First-principles data

carbon dioxide (P4_2/mnm) / HSE06+D3 (remark: doubtful: two programs disagree under rVV10) / volume 15.1 Å³/atom [measured: CO2 (Pa-3): volume 14.82 Å³/atom (150 K, diffraction)]
LiYbSe2 (R-3m) / r²SCAN / volume 22.2 Å³/atom
C3H20Cl2N2O5Pt (P-1), at 2 GPa / MACE-MPA-0+D3(BJ) (machine-learned potential) / volume 8.6 Å³/atom [measured: C3H20Cl2N2O5Pt (P-1) at ambient pressure: volume 9.32 Å³/atom (150 K, diffraction)]
naldrettite (Pd2Sb) / PBEsol / volume 17.1 Å³/atom